DFT results

At the HSE06 level, Y4N2SSe2 (space group C2/m) shows a calculated bandgap of 2.40 eV.
At the r2SCAN level, the (10-10) ScRuIn surface (space group P-62m) (slab thickness = 4.4 Å) shows a calculated bandgap of 0.00 eV.
According to r2SCAN, the (110) Sc5AuAl4 surface (space group P4/mmm) (slab thickness = 7.1 Å) has a calculated bandgap of 0.00 eV.
At the HSE06 level, the (100) Zr2TiN surface (space group Immm) (slab thickness = 8.2 Å) shows a calculated bandgap of 0.00 eV.
At the r2SCAN level, ScZrFeSiGe (space group Cm) shows a calculated bandgap of 0.00 eV.
At the r2SCAN level, Na2AgTl3S6 (space group C2/m) shows a calculated bandgap of 0.35 eV.
As measured, bulk CaSnO3 (R-3) has a band gap of 4.4 eV (powder, optical absorption). According to HISS+SOC, the (10-11) surface of CaSnO3 (space group R-3) (4.5 Å film) has a calculated bandgap of 4.68 eV.
According to HSE06, the (101) surface of IrIn2 (space group I4/mcm) (12.8 Å film) has a calculated bandgap of 0.00 eV.
At the r2SCAN level, YS2 (yttrium disulfide) (space group C2/m) shows a calculated bandgap of 2.21 eV.
At the HSE06 level, the (001) CaIrInGa2Al surface (space group Pmma) (slab thickness = 7.1 Å) shows a calculated bandgap of 0.00 eV.
At the HSE06 level, V2CoNi2Si4 (space group P3m1) shows a calculated bandgap of 0.00 eV.
At the PBEsol level, the (10-11) ilmenite-type zinc metagermanate surface (space group R-3) (slab thickness = 12.4 Å) shows a calculated bandgap of 1.72 eV.
According to HSE06, Ti4TaN4 (space group I4/m) has a calculated bandgap of 0.00 eV.
At the HSE06 level, the (110) Ba3Ga4Si2 surface (space group C2/m) (slab thickness = 12.1 Å) shows a calculated bandgap of 0.00 eV.
At the HSE06 level, the (001) Cs2VF4 surface (space group I4/mmm) (slab thickness = 21.9 Å) (remark: not the ground state) shows a calculated bandgap of 1.75 eV.
According to HSE06, the (11-20) Cd3Hg2STe4 surface (space group R3m) (slab thickness = 9.0 Å) has a calculated bandgap of 1.81 eV.
At the HSE06 level, Ga8P2As4BiSb (space group I-42m) shows a calculated bandgap of 0.78 eV.
At the HSEsol level, Hf3TiSe8 (space group R-3m) shows a calculated bandgap of 0.64 eV.
According to HSE12s, Ca2Cu2Ga (space group C2/c) has a calculated bandgap of 0.00 eV.
According to PBEsol, In6Al7 (space group R-3m) has a calculated bandgap of 0.00 eV.
When bulk SrRu2O6 (P-31m) is measured, the band gap is 0.4 eV (single crystal, 10 K, Ru L3 RIXS). According to r2SCAN, the (10-11) SrRu2O6 surface (space group P-31m) (slab thickness = 10.2 Å) has a calculated bandgap of 0.00 eV.
At the HSE06 level, the (110) Sr3Ca4Zn surface (space group P4/mmm) (slab thickness = 11.0 Å) shows a calculated bandgap of 0.00 eV.
In the lab, bulk PbSe0.5Te0.5 (alloy, Fm-3m) shows a band gap of 0.3 eV (300 K, optical gap). According to HSE06, the (11-20) surface of Pb2SeTe (space group R3m) (4.3 Å film) has a calculated bandgap of 1.69 eV.
At the HSE06 level, a (110) film of Sr2MgAu (about 8 Å thick (on the ordered crystal's own axes), with Ag for the outermost Au) shows a calculated bandgap of 0.00 eV.